{"formula": "La2ZrTiO4N2", "sg": "No. 7", "xc": "HSE06, on the structure from r2SCAN, of the electrons alone, at long wavelengths", "refractive index in HSE06": 2.441, "birefringence in HSE06": 0.136}
{"formula": "Ba3Nb5O14N", "sg": "No. 7", "xc": "HSE06, on the structure from r2SCANh, of the electrons alone, at long wavelengths", "refractive index in HSE06": 2.186, "birefringence in HSE06": 0.034}
{"formula": "rhombohedral perovskite LaAlO3", "xc": "HSE06, on the structure from r2SCANh, of the electrons alone, at long wavelengths", "refractive index in HSE06": 2.045, "birefringence in HSE06": 0.010, "measured": "refractive index 2 (at 1240 nm, spectroscopic ellipsometry)"}
{"formula": "GdFe3O6", "sg": "No. 14", "xc": "HSE06, on the structure from r2SCAN, of the electrons alone, at long wavelengths", "refractive index in HSE06": 2.293, "birefringence in HSE06": 0.057}
{"formula": "MoB2S4", "sg": "No. 187", "xc": "HSE06, on the structure from r2SCAN+rVV10, of the electrons alone, at long wavelengths", "refractive index in HSE06": 2.842, "birefringence in HSE06": 1.024}
{"formula": "La3RhO7", "sg": "No. 63", "xc": "HSE06, on the structure from r2SCAN, of the electrons alone, at long wavelengths", "refractive index in HSE06": 2.473, "birefringence in HSE06": 0.077}
{"formula": "TiO2", "sg": "C2/m", "xc": "HSE06, on the structure from B3LYP, of the electrons alone, at long wavelengths", "refractive index in HSE06": 1.979, "birefringence in HSE06": 0.543, "measured": "TiO2 (anatase, I41/amd): refractive index 2.55 (visible); TiO2 (rutile, P42/mnm): size of the birefringence 0.287 (visible)"}